## ErAgOS (I-4m2)
PBE results
cell volume per atom: 18 Å^3/atom

## BeTe (beryllium telluride) (F-43m)
PBE results
cell volume per atom: 23 Å^3/atom

## HgGeAsBi (R3m)
LDA results
cell volume per atom: 29 Å^3/atom

## ZrSiC2 (P3m1)
PBE results
cell volume per atom: 13 Å^3/atom

## ZrTiO4 (zirconium titanate) (I41/amd)
MACE-MPA-0+D3(BJ) (machine-learned potential) results
cell volume per atom: 13 Å^3/atom

## AuTlO2 (R-3m)
r2SCAN+rVV10 results
cell volume per atom: 14 Å^3/atom

## Pb2GeSiO8 (Pmmm)
PBE results
cell volume per atom: 12 Å^3/atom

## Li3Ni2SbO6 (C2/m)
AM05 results
cell volume per atom: 9 Å^3/atom
experimental value: volume = 9.40 Å³/atom (298 K, diffraction)

## SnSiO4 (C2), +0.8% [010] uniaxial strain
PBEsol results
cell volume per atom: 18 Å^3/atom

## Pt2Pd2SiGe3 (Pm)
LDA results
cell volume per atom: 16 Å^3/atom

## FePt (iron platinum) (Pm-3m)
AM05 results
remark: not the ground state
cell volume per atom: 14 Å^3/atom
experimental value: FePt (P4/mmm): volume = 13.80 Å³/atom (diffraction)

## GeC (germanium carbide) (P63/mmc), under 1 GPa
rev-vdW-DF2 results
cell volume per atom: 16 Å^3/atom

## Mn2P (P-62m), spins ferromagnetic
LDA results
remark: doubtful: it relaxed to a cell whose proportions differ from the given one's by over 8%
cell volume per atom: 11 Å^3/atom
experimental value: Mn2P (P-62m): volume = 12.26 Å³/atom (diffraction)

## PdSi (palladium monosilicide) (P4/nmm)
r2SCAN results
cell volume per atom: 14 Å^3/atom
experimental value: PdSi (Pnma): volume = 14.51 Å³/atom (diffraction)

## Ti3Ta5C4 (P3m1), -2% biaxial strain in the (0001) plane
PET-OMat-S (machine-learned potential) results
cell volume per atom: 13 Å^3/atom

## Ni3B (trinickel boride) (Pnma), +1.2% [010] uniaxial strain
r2SCAN results
cell volume per atom: 9 Å^3/atom
experimental value: unstrained Ni3B (Pnma): volume = 9.48 Å³/atom (293 K, diffraction)

## ThCoGa4 (Cmcm), -4.5% [001] uniaxial strain
PBEsol results
cell volume per atom: 17 Å^3/atom

## MoN (molybdenum mononitride) (I4/mmm)
PBE+D3(BJ) results
cell volume per atom: 11 Å^3/atom
experimental value: MoN (P63mc): volume = 10.01 Å³/atom (diffraction)

## Ge2Sc4Se3Te5 (R3m)
LDA results
cell volume per atom: 25 Å^3/atom

## IrSn2 (Fm-3m)
PW91 results
cell volume per atom: 22 Å^3/atom
experimental value: volume = 21.22 Å³/atom (diffraction)

## Ga3AlP2As2 (Fmm2)
PBEsol results
cell volume per atom: 22 Å^3/atom

## Li4MgZnSiGeO8 (Pm)
PET-OMat-S (machine-learned potential) results
cell volume per atom: 11 Å^3/atom

## ReSSe (P63mc)
optB88-vdW results
cell volume per atom: 19 Å^3/atom

## VPt3SSe7 (P3m1)
rev-vdW-DF2 results
cell volume per atom: 20 Å^3/atom

## SiGe (C2/m), biaxially strained by -1.5% in the (100) plane
PBE results
cell volume per atom: 22 Å^3/atom

## YAu2Tl (Fm-3m), under 1 GPa
PBEsol results
cell volume per atom: 21 Å^3/atom

## CSi3 (P3m1), at 1.5 GPa
PET-MAD-S 1.6 (machine-learned potential) results
cell volume per atom: 15 Å^3/atom

## TiNi2In (Fm-3m), -0.75% biaxial strain in the (001) plane
LDA results
cell volume per atom: 13 Å^3/atom

## La2FeAlO6 (R-3), -1.2% [1-100] uniaxial strain
PET-OMat-S (machine-learned potential) results
cell volume per atom: 11 Å^3/atom

## CsVO2F2 (Pnma)
PBE+U results
cell volume per atom: 22 Å^3/atom

## HfTi2N3 (I4/mmm), biaxially strained by +1.5% in the (001) plane
PBE results
cell volume per atom: 11 Å^3/atom

## In4AlP5 (R3m)
PBE results
cell volume per atom: 25 Å^3/atom